Crystal & Space group & System & Method & Calculated E_g [eV] & expt. \\
\hline
tetragonal YOF & P4/nmm & (100) surface, 9.5 Å film & r²SCAN & 4.20 & bulk YOF (R-3m): band gap = 7.2 eV (powder) \\
In3PAsSb & Imm2 & - & WC & 0.00 & - \\
rhombohedral InAlGaScO₆ & R3 & - & DFT-LDA & 3.35 & - \\
(11-20)-oriented rhombohedral Hg₂Cd₂SeTe₃ surface & R3m & 4.6 Å thin film & GGA-PBE & 1.48 & - \\